Simulation summary

tetragonal strontium stannate, (100) biaxial strain, ε = -1.5% by SevenNet-l3i5 (machine-learned potential) => volume 13.5 A^3/atom [measured: unstrained SrSnO3 (Pnma): volume = 13.13 Å³/atom (diffraction)]